We ran r²SCAN on fergusonite YNbO4 [C2/c] and found that its ρ is 5.53 g cm⁻³, its energy above the convex hull of competing phases is -113 meV atom⁻¹ and its cohesion energy is 7.12 eV per atom. In experiments on it, the density is 5.57 g/cm³ (β-fergusonite, calculated from cell).
When johannsenite (CaMnO6Si2) is calculated with HSE06, the maximum atomic magnetic moment μ_max is 4.24 μB, the magnetisation μ_0M is 0.00 T and the energetic preference for ferromagnetism over the lowest-lying alternative ordering is -11 meV per magnetic atom.
We ran HSE06 on BeCuGaSe3 [Cc] and found that its calculated E_g^dir is 1.85 eV and its bandgap calculated with spin–orbit coupling (SOC) is 1.83 eV.
We ran r²SCAN on N2OTiZn2 [P21] and found that its shear modulus of elasticity is 55 GPa and its Young's modulus is 147 GPa.
When CuAl2-type dimanganese boride is calculated with r²SCAN, the ρ is 7.30 g cm⁻³, the energy above the convex hull of competing phases is 40 meV atom⁻¹, the cohesion energy is 4.49 eV per atom and the electronic density of states at the Fermi level N(E_F) is 0.30 per eV per atom. In the lab, it shows a density of 7.18 g/cm³ (tetragonal, theoretical density).
We ran r2SCAN with spin-orbit coupling, self-consistent on Mo2FeB2 (molybdenum iron boride) [P4/mbm] and found that its MAE per unit volume K in r2SCAN with self-consistent spin-orbit coupling is 0.50 MJ/m³ and its E_MCA per magnetic atom (self-consistent r2SCAN+SOC) is 0.1652 meV.
When the (101) surface of MnSn2 [I4/mcm] is calculated with r²SCAN, the vacuum work function is 4.16 eV.
We ran r2SCAN+DMFT at 600 K with no U on the anions on AgF6Sn [P-1] (double counting: following, bands: r2scan, kelvin: 600) and found that its magnetic-ion contribution to the states at the poorer edge of the DMFT gap (0 if there is no gap or a wide band sets it) is 36 %.
When Li4Fe3AlO8 [P-4m2] is calculated with r2SCAN+U, the maximum atomic magnetic moment μ_max is 3.95 μB, the magnetisation μ_0M is 0.00 T and the energetic preference for ferromagnetism over the lowest-lying alternative ordering is -192 meV per magnetic atom.
We ran HSE06 on Al2AuCuS4 [I-42m] and found that its net magnetic moment μ is 0.00 Bohr magnetons per atom.
We ran r²SCAN on Mn3Pd7 [I4/mmm] and found that its formation energy is -0.41 eV per atom.
When Al3N4Sc [Cm] is calculated with r²SCAN, the net magnetic moment μ is 0.00 Bohr magnetons per atom.
We ran r²SCAN on As4Ni4Y3 [Immm] and found that its K_0 is 125 GPa.
We ran r²SCAN on orthorhombic mercuric oxide and found that its ρ is 10.74 g cm⁻³, its energy above the convex hull of competing phases is -389 meV atom⁻¹ and its cohesion energy is 2.05 eV per atom. In experiments on it, the density is 11.14 g/cm³ (montroydite, orthorhombic) and the cohesive energy is 401.32 kJ/mol (enthalpy of atomisation at 298.15 K).
When Cd5SSe4 [P3m1] is calculated with r2SCAN+rVV10, the volume is 27.7 Å³ per atom.
When the S2SeY2 (011) surface [Immm] is calculated with r2SCAN+rVV10, the surface energy is 0.55 J m⁻².
When the NTi4 (201) surface [Cmmm] is calculated with r²SCAN, the vacuum work function is 4.25 eV.
We ran r²SCAN on the CoSiTa (012) surface [Pnma] (spin-unpolarized) and found that its surface energy is 3.03 J m⁻².
When CoFe3 [P4/mmm] is calculated with r²SCAN, the K_0 is 198 GPa.
We ran r2SCAN+rVV10 on alpha-copper gallium oxide and found that its calculated E_gap is 1.32 eV. In experiments on it, the band gap is 2.55 eV (powder, optical absorption).
We ran r²SCAN on the MgZn2-type ScTc2 (11-22) surface and found that its vacuum work function is 3.87 eV.
When TiSb (titanium monoantimonide) [P63/mmc] is calculated with r²SCAN, the ρ is 6.45 g cm⁻³, the energy above the convex hull of competing phases is 57 meV atom⁻¹, the cohesion energy is 4.12 eV per atom and the electronic density of states at the Fermi level N(E_F) is 0.49 per eV per atom.
When P14Sr3 [P21/c] is calculated with HSE06, the calculated E_gap is 2.54 eV.
When FeMn3Si4 [R3] is calculated with r²SCAN, the ρ is 5.96 g cm⁻³, the energy above the convex hull of competing phases is 21 meV atom⁻¹, the cohesion energy is 4.44 eV per atom and the electronic density of states at the Fermi level N(E_F) is 0.29 per eV per atom.
We ran r²SCAN on ζ-dimanganese nitride and found that its K_0 is 111 GPa.
We ran r²SCAN on DyGaGe5Mn6 [P-6m2] (remark: 4f moments left out) and found that its net magnetic moment μ is 0.00 Bohr magnetons per atom.
When GeTiTm [P4/nmm] is calculated with r²SCAN, the shear modulus of elasticity is 63 GPa and the Young's modulus is 155 GPa.
When Tl3TaSe4 (thallium tantalum selenide) [I-43m] is calculated with r2SCAN+rVV10, the ρ is 7.55 g cm⁻³, the energy above the convex hull of competing phases is -40 meV atom⁻¹ and the cohesion energy is 3.95 eV per atom.
We ran r²SCAN on antiperovskite Mn3PtN [Pm-3m] and found that its ρ is 9.77 g cm⁻³, its energy above the convex hull of competing phases is -45 meV atom⁻¹, its cohesion energy is 4.69 eV per atom and its electronic density of states at the Fermi level N(E_F) is 0.35 per eV per atom.
When Ti2SiC [P63/mmc] is calculated with r2SCAN+DMFT at 600 K with a fixed double counting, paramagnetic, the DMFT bandgap E_g in the PM phase is 0.0 eV, the m*/m_DFT from DMFT is 1.11, the linear specific-heat coefficient γ (DMFT, per f.u.) is 4.5 mJ/(mol K²), the maximum root-mean-square z component of the instantaneous local moment in DMFT is 1.55 μB and the largest long-lived local moment of the paramagnet along a single axis from dynamical mean-field theory is 0.08 μB.
We ran r²SCAN on LaPdCuSi2 [I-4m2] and found that its ρ is 6.84 g cm⁻³, its energy above the convex hull of competing phases is 0 meV atom⁻¹, its cohesion energy is 5.04 eV per atom and its electronic density of states at the Fermi level N(E_F) is 0.36 per eV per atom.
We ran r²SCAN on GaMg7 [P-6m2] and found that its volume is 21.4 Å³ per atom.